HSE06 predicts that the tantalum niobium nitride TaNb2N3 [Imm2, no. 44] has a computed smallest direct gap of 1.217 eV.

r²SCAN predicts that the barium silver arsenide Ba2AgAs [Fm-3m, no. 225] (on the lattice of Sr2AgAs) has a computed smallest direct gap of 0.608 eV.

CAM-B3LYP predicts that Cd3MgSe2Te2 [P3m1, no. 156] has a computed smallest direct gap of 3.769 eV.

HSE06 gives ScGaAl2N4 [P-42m] (-4.5% uniaxial strain along [001], other dimensions held) a computed smallest direct gap of 4.774 eV.

DD-RSH-CAM predicts that LiCuGa2Se2S2 [C2] (-1.2% biaxial strain in the (010) plane) has a computed smallest direct gap of 3.141 eV.

revTPSS gives AgAlSe2 (silver aluminium diselenide) [P3m1, no. 156] (+1.5% uniaxial strain along [1-100]) a computed smallest direct gap of 1.203 eV. When unstrained AgAlSe2 (I-42d) is measured, the band gap is 2.55 eV.

HSE06 gives Mg4S2SeTe [I-42m] a computed smallest direct gap of 3.177 eV.

r²SCAN+SOC predicts that HgZn7S6Te2 [P3m1, no. 156] (+3% biaxial strain in the (0001) plane) has a computed smallest direct gap of 0.327 eV.

HSE06 predicts that the cadmium zinc tungsten oxide CdZn3W4O16 [P2, no. 3] (+2% biaxial strain in the (100) plane) has a computed smallest direct gap of 4.527 eV.

HISS gives InGa4As2Sb3 [R3m] (remark: doubtful) a computed smallest direct gap of 0.441 eV.

r²SCAN predicts that ScAlCO [P63mc, no. 186] (-0.8% uniaxial strain along [1-100]) has a computed smallest direct gap of 2.670 eV.

HSE06 gives LaCuOS (lanthanum copper oxysulfide) [P4/nmm, no. 129] a computed smallest direct gap of 2.984 eV. Experimentally, LaCuOS (P4/nmm) has a band gap of 3.14 eV (tetragonal layered LaCuOS-type, powder, optical absorption edge).

r²SCAN gives CsH2I [Pmmn, no. 59] (+1.6% biaxial strain in the (001) plane) a computed smallest direct gap of 4.917 eV.

DD-r²SCANH gives chalcopyrite silver gallium disulfide (-1.5% biaxial strain in the (110) plane) a computed smallest direct gap of 2.648 eV. Experimentally, unstrained AgGaS2 (I-42d) has a band gap of 2.62 eV (298 K).

r²SCAN gives Hf3PtS3Se5 [P3m1, no. 156] a computed smallest direct gap of 1.229 eV.

HSE06 predicts that the strontium gallium oxide SrGa4O7 [C2/c, no. 15] (+1.6% uniaxial strain along [001], other dimensions held) has a computed smallest direct gap of 4.320 eV, an energy relative to the unstrained cell of 2.109 meV/atom and a uniaxial stress, positive in tension of 2.926 GPa.